First-principles data

crystal; symmetry; system; expt.; theory; remark; result
Hf4TiN4; I4/m; -; -; G₀W₀@r2SCAN; -; "inelastic lifetime τ of 2 eV electrons in the G0W0 approximation 5.9 fs; electron IMFP at 2 eV (G0W0) 2.5 nm; electron IMFP at 5 eV (G0W0) 0.6 nm; G0W0 quasiparticle lifetime of holes 2 eV below the Fermi level 4.4 fs; G0W0 hole inelastic mean free path at 2 eV 1.5 nm"
zinc telluride ZnTe; -; -; hole mass 0.65 m_e (zincblende, 300 K); DFT (r2SCAN); -; "energy separation to the next conduction band at the CBM 3.04 eV; closest approach in energy of the top valence band to the next lower band around the VBM 0.00 eV; hole effective mass in the lightest direction 0.51 m₀; largest principal effective mass of holes 0.51 m₀; abs(Ev↑ − Ev↓) 0.00 eV; VB1–VB2 splitting at the VBM 0.00 eV"
potassium mercury tin selenide K2HgSnSe4; No. 121; -; -; DFT (r2SCAN); -; bulk modulus K 23 GPa
Bi4O4Se3; No. 8; -; -; DFT (r2SCAN); -; bulk modulus K 51 GPa
Ag2MgGeS4; No. 121; -; -; DFT (r2SCAN); -; calculated smallest direct gap 1.31 eV
BaTiOF4; No. 57; gap: HSE06, wavelength: 589, thickness: 500; -; DFT (r2SCAN); -; calculated Kane energy at the minimum direct band gap 1.03 eV
In2Si2O7; C2/m; -; density 5112 kg/m³; hybrid DFT (HSE06); -; "calculated smallest direct gap 4.82 eV; D_calc 5.01 g/cm^3; signed distance to the hull of all other phases (positive above) -12 meV/atom"
lanthanum nickel nitride La2NiN; No. 63; -; -; DFT (r2SCAN); -; calculated bandgap energy 0.0 eV
cesium platinum carbide Cs2PtC2; No. 164; -; volume 28.71 Å³/atom (diffraction); hybrid DFT (HSE06); -; V/N 30 Å³/atom
lutetium tantalum oxide LuTa3O9; No. 11; -; -; Boltzmann equation in r2SCAN; -; "off-diagonal share of the lattice thermal conductivity at 300 K from r2SCAN Boltzmann transport 10.39 %; ratio of κL in the most conductive direction to that in the least conductive at 300 K (Boltzmann transport, r²SCAN) 1.67; minimum over directions of the r2SCAN lattice thermal conductivity (LTC) at 300 K 4.64 W m-1 K-1; average phonon linewidth-to-frequency ratio at 300 K from the Boltzmann transport equation with r2SCAN 2.22 %; average lattice thermal conductivity at 300 K from the Boltzmann transport equation with r2SCAN 5.74 W m-1 K-1"
Li3SbS4; Pmn21; -; -; DFT (r2SCAN); -; bulk modulus K 31 GPa
calcium oxide CaO; -; -; thermal conductivity 14 W/(m K) (ceramic, pore-free); Boltzmann equation in r2SCAN; -; "off-diagonal share of the lattice thermal conductivity at 300 K from r2SCAN Boltzmann transport 1.00 %; ratio of κL in the most conductive direction to that in the least conductive at 300 K (Boltzmann transport, r²SCAN) 1.00; smallest eigenvalue of the κL tensor at 300 K (r2SCAN-BTE) 28.29 W m-1 K-1; average phonon linewidth-to-frequency ratio at 300 K from the Boltzmann transport equation with r2SCAN 1.50 %; r2SCAN direction-averaged lattice thermal conductivity κL at 300 K 28.29 W m-1 K-1"
zinc blende BePo; -; -; -; a model fitted to full electron-phonon transport (PBEsol, on bands fitted to HSE06's, with spin-orbit coupling); -; maximum p-type power factor 30 μW/(cm K²)
AsTe(311) surface; No. 225; -; -; r2SCAN+rVV10; -; electron work function 4.4 eV
Cu2ZnSiSe2S2; C2; -; -; DFT (r2SCAN); -; electronic contribution to the dielectric constant from r2SCAN 7.48
strontium lanthanum iron oxide SrLaFeO4; No. 107; (110) face; -; DFT (r2SCAN); -; surface formation energy 1.1 J/m2
neodymium oxide Nd2O3; No. 206; -; refractive index 1.92 (cubic, at 589 nm); r2SCANh, of the electrons alone, at long wavelengths; -; "optical anisotropy Δn 0.000; RI 1.948"
intermetallic Sm2Pd4Ga3; No. 64; -; -; DFT (r2SCAN); -; "D_calc 9.44 g/cm^3; signed distance to the hull of all other phases (positive above) 13 meV/atom; DOS at the Fermi level 0.57 per eV per atom"
scandium hafnium nitride ScHf2N2; No. 71; -; -; DFT (r2SCAN); -; heat of formation -1.6 eV/atom
Y3Ag4Ge4; Immm; -; -; r2SCAN+rVV10; -; "shear elastic modulus 55 GPa; modulus of elasticity 140 GPa"
chalcopyrite LiInSe2; -; -; LiInSe2 (Pna21): band gap 2.83 eV (298 K); DFT (r2SCAN); -; calculated bandgap energy 2.1 eV
SrZn2O3; Immm; -; -; DFT (r2SCAN); -; "high-frequency relative permittivity used in polaron modelling 4.15; static dielectric constant used in the polaron calculation 21.4"
defect chalcopyrite ZnGa2Te4; -; -; -; DFT (r2SCAN); without LO-TO splitting; highest phonon wavenumber at q = 0 (without LO–TO splitting) 213 cm^-1
intermetallic La2YIr; No. 62; -; -; DFT (r2SCAN); -; heat of formation -0.5 eV/atom
HfO2; P42/nmc; -; -; DFT (r2SCAN); -; magnetic moment per atom 0.0 Bohr magnetons per atom
Fe2O(SO4)2(010) surface; No. 64; -; -; r2SCAN+U; -; surface formation energy 0.5 J/m2
Zn2TeO5; No. 33; -; -; hybrid DFT (HSE06); -; calculated bandgap energy 3.1 eV
Li4Fe(P3O9)2·4H2O; No. 2; -; -; r2SCAN+U; -; bulk modulus K 34 GPa
Ge5Te4Se; No. 139; -; -; r2SCAN+rVV10, harmonic; -; "min. cell-doubling phonon freq. (r2SCAN, imaginary as negative) -113 cm^-1; ω_max(Γ) (r2SCAN, no LO-TO splitting) 159 cm^-1; r2SCAN wavenumber of the lowest Γ-point optical phonon (negative when imaginary) -118 cm^-1; highest phonon frequency calculated with r2SCAN 177 cm^-1; r2SCAN most negative phonon frequency (0 if no imaginary modes) -118 cm^-1"
calcium gallium germanide CaGaGe; No. 194; -; -; DFT (r2SCAN); -; minimum eigenvalue of the electron-phonon resistivity tensor ρe-ph at 300 K 74.09 μΩ cm
cadmium beryllium telluride Cd3BeTe4; No. 215; temperature: 300; -; Boltzmann equation in r2SCAN; -; "r2SCAN direction-averaged lattice thermal conductivity κL at 300 K 4.69 W m-1 K-1; smallest eigenvalue of the κL tensor at 300 K (r2SCAN-BTE) 4.69 W m-1 K-1; ratio of κL in the most conductive direction to that in the least conductive at 300 K (Boltzmann transport, r²SCAN) 1.00; average phonon linewidth-to-frequency ratio at 300 K from the Boltzmann transport equation with r2SCAN 1.18 %; off-diagonal share of the lattice thermal conductivity at 300 K from r2SCAN Boltzmann transport 1.99 %"
lithium niobium oxide Li5NbO5; No. 12; (11-1) face; -; DFT (r2SCAN); -; surface formation energy 0.6 J/m2